Simulation summary

non-SCC DFTB (tight binding) gives moganite (silicon(IV) oxide) ((010) in-plane biaxial strain of -1.6%) a cell volume per atom of 12.1 Å^3/atom. Experimentally, unstrained SiO2 (C2/c) has a volume of 12.67 Å³/atom (298 K, diffraction).
PBEsol predicts that In4GeSb2Se in #121 has a cell volume per atom of 32.0 Å^3/atom.